Mo1 Ta1 W1 (space group Amm2) by DFT (PBEsol) → cell volume per atom 16.1 Å³/atom
Ga1 In1 Sc2 Se6 (space group R3) by DFT (LDA) → cell volume per atom 23.2 Å³/atom
Li2 O7 Sr1 Ta2 (space group I4/mmm) by MACE-MPA-0 (machine-learned potential) → cell volume per atom 12.4 Å³/atom [lab value: volume = 11.83 Å³/atom (diffraction)]
Sb2 Sn1 Te4 (space group I-4m2) by PET-OMat-S (machine-learned potential) → cell volume per atom 34.3 Å³/atom [lab value: Sb2 Sn1 Te4 (R-3m): volume = 31.94 Å³/atom (diffraction)]
F8 In1 Li1 Pt2 (space group I422) by MACE-MPA-0 (machine-learned potential) → cell volume per atom 13.5 Å³/atom
Cd1 Ga2 Ge1 O8 Zn2 (space group Cm), -1.5% uniaxial strain along [010] by PET-MAD-S 1.6 (machine-learned potential) → cell volume per atom 11.1 Å³/atom
Hf1 O6 Ru1 Sr2 (space group P4/mmm), at 10 GPa by DFT (PBE) → cell volume per atom 12.6 Å³/atom
Nb1 O10 Ta1 V2 (space group Pm) by DFT (PBEsol) → cell volume per atom 12.4 Å³/atom
O2 Sn1 Zn1 (space group R-3m) by rev-vdW-DF2 → cell volume per atom 15.4 Å³/atom
WSSe (space group P-6m2), P-6m2 order with 7% unlike pairs by GFN1-xTB (tight binding) → cell volume per atom 17.8 Å³/atom
Pb4 Se1 Sn1 Te4 (space group Imm2), +2.4% uniaxial strain along [001] by DFT (PBE) → cell volume per atom 34.4 Å³/atom
Be1 Se4 Zn3 (space group P3m1) by SevenNet-0 (machine-learned potential) → cell volume per atom 22.1 Å³/atom
Sr4Bi3 (space group I-43d), -1.2% uniaxial strain along [111] by PET-MAD-S 1.6 (machine-learned potential) → cell volume per atom 37.2 Å³/atom [lab value: unstrained Sr4Bi3 (I-43d): volume = 36.81 Å³/atom (diffraction)]
La2 O8 P1 Ta1 (space group Cm) by DFT (PBE) → cell volume per atom 12.7 Å³/atom
Ta4Co7Cu (space group C2/m) by EAM (force field) → cell volume per atom 13.1 Å³/atom
Co1 Fe6 Pt1 (space group P4/mmm), +1% biaxial strain in the (001) plane by DFT (PBEsol) → cell volume per atom 11.9 Å³/atom